Computed values

Compound, Space group, Functional, Remark, Heat of formation [eV/atom], observed
As3 S1 Sb1 Te5, R3m, r2SCAN+D3(BJ), -, 0.00, -
Sc3CoCd, P63/mmc, DFT-PBEsol, -, -0.22, -
Hg2 Pb1 S6 Zn3, P1, AM05, doubtful: it includes the strain energy of another functional's geometry, -0.43, -
Se1 Sn1 Te1 Zn1, Cc, DFT-PBEsol, -, -0.33, -
Co2 Ga1 Ge1, Fm-3m, PET-OMat-S (machine-learned potential), -, -0.16, -
Se1 Sn6 Te5, C2/m, SevenNet-0 (machine-learned potential), -, -0.34, -
B1 Sb1 Te1, R-3m, r2SCAN+rVV10, -, 0.56, -
CaPdSi2Ge, I4mm, SevenNet-0 (machine-learned potential), -, -0.48, -
Ge1 La2 Si1 Zn6, Amm2, r2SCAN+SOC, doubtful: it includes the strain energy of another functional's geometry, -0.52, -
Cl4 H2 Sn2, P2_1/c, DFT-HSE06, doubtful: it includes the strain energy of another functional's geometry, -0.56, -
Al1 Ti1 Zn1, P6_3/mmc, DFT (LDA), -, -0.35, -
cubic perovskite KCdF3, -, PBEsol+D3(BJ), -, -2.41, -
Ag1 C1 N1 O1, Cm, revTPSS, doubtful: it includes the strain energy of another functional's geometry, -0.11, -
Cu2CdSiSe3Te, Cm, DFT-r2SCAN, -, -0.40, -
CO, F-43m, MACE-MPA-0 (machine-learned potential), doubtful: it includes the strain energy of another functional's geometry, 2.11, -
Al1 Mg2 Zn1, P6_3/mmc, DFT-PBEsol, -, 0.04, -
Ga4 H4 K3 Rb1, Pm, DFT-r2SCAN, -, -0.24, -
GeS, Pmma, RPA@r2SCAN, -, -0.33, "GeS (orthorhombic, Pnma): formation enthalpy -69 kJ/mol"
HfTiGa4Al6, I-42m, rev-vdW-DF2, doubtful: it includes the strain energy of another functional's geometry, -0.23, -
Fe1 Pt5, P4/mmm, DFT-PBEsol, -, -0.10, -
As2 Zn1, P-3m1, DFT (LDA), -, 0.09, "As2 Zn1 (P21/c): formation enthalpy -41.8 kJ/mol (single crystal, 298.15 K)"
Y2SiO5, Pnma, MACE-MPA-0 (machine-learned potential), -, -3.44, Y2SiO5 (C2/c): formation enthalpy -2868 kJ/mol (high-temperature drop solution calorimetry)
Fe1 Pt2 Si1, Fmmm, DFT-r2SCAN, -, -0.46, -
InAl7N2As6, Pmm2, PET-OMAD-S (machine-learned potential), -, -0.36, -